Simulation summary

CuAu-I Ga0.5Al0.5As, +1.6% uniaxial strain along [001], other dimensions held by DFT-r2SCAN => hole mass (harmonic mean over directions) 0.183 m_e, energy relative to the unstrained cell 1.924 meV/atom, uniaxial stress, positive in tension 1.783 GPa
CaAuSb (space group No. 194) by DFT-PBEsol => density 8.012 g/cm³, mean distance to the nearest neighbour 2.895 Å, lattice constant a 4.628 Å, lattice constant c 8.019 Å, mean distance from the Ca site to its 12 nearest neighbours 3.340 Å [measured: a = 4.606, c = 7.789 Å (diffraction)]